Simulation summary

formula  symmetry  system  method  remark  result  expt.
tetragonal MgFeCrO4  P4122  temperature: 300 K  r2SCAN+U  -  median free path of the heat carriers 160 nm; median v_g of heat-carrying phonons 4.4 km/s; median heat-carrier lifetime 32 ps  -
SrPt2S4  P21/m  -  HSE06  -  ε_inf 7.54; refractive index 2.75; optical birefringence 0.358; sub-bandgap reflectance 0.217; α_el 24.7 Å³ per formula unit  -
L12 Fe3Ga  Pm-3m  -  r2SCAN  without LO-TO splitting  highest-frequency Γ mode without LO–TO splitting 308 1/cm  -
tetragonal MnCo2Al3  P4/mmm  -  r2SCAN  -  centroid of the Mn-projected phonon DOS 212 1/cm; centroid of the Co-projected phonon DOS 222 1/cm; centroid of the Al-projected phonon DOS 319 1/cm  -
tetragonal Hg2Cd2ZnTe5  I-4m2  -  r2SCAN and r2SCAN+rVV10  -  ε_inf 9.97; lattice contribution to the static dielectric constant 4.74; refractive index 3.16; optical birefringence 0.082; sub-bandgap reflectance 0.269; α_el 59.5 Å³ per formula unit  -
orthorhombic Sn2(BF4)F3  Pnma  -  r2SCAN+rVV10 and r2SCAN  -  vibrational frequency with the highest IR intensity 1059 1/cm; intensity of the strongest IR band 770 km/mol; infrared intensity sum 4346 km/mol; highest LO frequency of the IR-active modes 1106 1/cm  -
SiPN3  Cc  at 600 K  r2SCAN  -  phonon thermal conductivity along the a axis 38 W/(m K); κ_L,b 35 W/(m K); c-axis phonon thermal conductivity k_ph 41 W/(m K)  -
tetragonal beryllium phosphinate  P41212  -  r2SCAN+rVV10  -  mean atomic volume 11 Å3/atom  volume 11.45 Å³/atom (293 K, diffraction)